| Compound | Symmetry | System | Functional | Atomic volume [Å^3/atom] | experiment |
|---|---|---|---|---|---|
| BiO3Sc | #156 | - | PBEsol | 13.1 | BiO3Sc (C2): volume 13.73 Å³/atom (diffraction) |
| CdZnSi2O6 | R3 | - | SevenNet-l3i5 (machine-learned potential) | 10.6 | - |
| La2Au2GeIn | P3m1 | +2% uniaxial strain along [1-100] | PET-OMat-S (machine-learned potential) | 25.4 | - |
| Al4Co3Ni4 | #156 | - | LDA | 11.4 | - |
| Zn3V2O8 | Cmce | +2.4% biaxial strain in the (100) plane | SevenNet-0+D3(BJ) (machine-learned potential) | 11.7 | - |
| Sn2AuIn | Fm-3m | - | PBE | 24.9 | - |
| C3NbSi2 | #156 | - | PBEsol | 11.6 | - |
| alpha-NaFeO2-type HfN2Sr | - | - | PET-OMat-S (machine-learned potential) | 14.4 | - |
| Al3Cu4 | #12 | -1% biaxial strain parallel to (001) | EAM (force field) | 12.7 | - |
| rhombohedral Al4C3 | R-3m | -1.6% biaxial strain in the (0001) plane | PW91 | 11.4 | unstrained Al4C3 (R-3m): volume 11.42 Å³/atom (diffraction) |
| C6TaV4W | #174 | -0.8% biaxial strain parallel to (0001) | PBEsol | 9.6 | - |
| Li4Co4PAs3 | Amm2 | - | MACE-MPA-0 (machine-learned potential) | 14.4 | - |